How well do first-principles methods describe YTiGe (P4/nmm)?

Volume. Calculations give 20.37 Å³/atom with WC, 20.32 Å³/atom with vdW-DF3-opt1, 21.14 Å³/atom with PBE, 20.9 Å³/atom with MACE-MPA-0 (machine-learned potential), 19.72 Å³/atom with LDA, 20.91 Å³/atom with HSE06, 20.89 Å³/atom with r2SCAN+rVV10, 21.2 Å³/atom with SevenNet-0 (machine-learned potential), 20.98 Å³/atom with MS0, 21.06 Å³/atom with PET-OMat-S (machine-learned potential), 20.34 Å³/atom with PBEsol, 21 Å³/atom with r²SCAN, 20.34 Å³/atom with PET-OMAD-S (machine-learned potential) and 21.11 Å³/atom with optB88-vdW. Experiment gives 20.85 Å³/atom (diffraction).

Lattice constant c. Calculations give 7.585 Å with PBEsol and 7.653 Å with r²SCAN. Measurements give 7.63 Å (diffraction) and 7.6 Å (powder X-ray diffraction).

Lattice constant a. Calculations give 4.011 Å with PBEsol and 4.058 Å with r²SCAN. Experiment gives 4.034 Å (powder X-ray diffraction) and 4.049 Å (diffraction).